We ran HSE on the (11-20) surface plane of iron(II) carbodiimide (FeCN₂) in P6₃/mmc (7.6 Å thick) (remark: not the ground state; doubtful) and found that its calculated VBM–CBM gap is 2.11 eV.

When the (11-20) surface plane of CaHgO₂ in P6₃/mmc (8.9 Å thick) is calculated with HISS, the IP is 6.06 eV.

We ran r²SCAN on the (110) surface plane of Co₃Pt₂Ni₄ in C2/m (9.7 Å thick) and found that its density of electronic states g(E) within roughly 0.2 eV on either side of the Fermi level is 0.907 states/eV per atom, its spin polarisation near the Fermi level is -70.73 % and its highest spin magnetic moment among all atomic sites is 2.158 μB.

We ran r²SCAN on Sc₄Ti₄Si₃Ge in I4mm and found that its mean atomic volume is 18.3 Å³/atom.

We ran r²SCAN on the (11-20) surface plane of HgZn₂Te₃ in P3m1 (4.4 Å thick) and found that its calculated minimum direct energy gap is 2.166 eV.

We ran r²SCAN+SOC on a neutral N vacancy (next to 5 Sc and 1 Y) in YSc6InN8 in C2/m (32-atom cell) and found that its calculated largest eigenvalue gap in the neighborhood of the Fermi level is 0.691 eV and its calculated E_gap (HOMO-LUMO) is 0.000 eV.

We ran HSE06@PBE on the (100) surface of Pb4S2SeTe in C2/m (7.0 Å film) and found that its calculated VBM–CBM gap is 0.97 eV.

When Brᵢ[0] in Tl₂InBiBr₆ in R3 (30-atom supercell, elemental reference states) is calculated with MACE-MPA-0 (machine-learned potential), the formation energy E_f is -0.47 eV.

We ran r²SCAN on the (110) surface of TiRu5Si4 in P4/mmm (4.2 Å film) and found that its work function φ is 4.62 eV.

When Sr2Ni2Pd4Sn in C2 is calculated with r²SCAN, the average bond length from Pd to its 9 closest atoms is 2.823 angstrom and the average bond length from Ni to its 9 closest atoms is 2.818 angstrom.

When Co8C3N in C2/m is calculated with r²SCAN, the average bond length from N to its 6 closest atoms is 1.874 angstrom and the average bond length from C to its 6 closest atoms is 1.885 angstrom.

When RbKBrI in P4/mmm is calculated with r²SCAN, the mean atomic volume is 43.6 Å³/atom.

When V_Al[0] in Ta₃Ru₂Al in P4/mmm (24-atom supercell, elemental reference states) is calculated with r²SCAN, the formation energy E_f is 2.97 eV.

We ran GGA-PBEsol on LiTl₂TiCl₆ in P-3m1 and found that its net magnetization is 0.10 μB per atom.

When the (001) surface plane of Au₂Al in I4₁/amd (5.7 Å thick) is calculated with v2-sregTM, the work function φ is 4.84 eV.

We ran HSE on Ag_Ti in tetragonal strontium titanium oxide in I4/mcm (1 in every 8 substituted) and found that its calculated largest eigenvalue gap in the neighborhood of the Fermi level is 0.990 eV and its calculated E_gap (HOMO-LUMO) is 0.000 eV. Experiment gives SrTiO3 (perovskite, I4/mcm) a band gap of 3.25 eV (single crystal, 8 K, time-gated photoluminescence).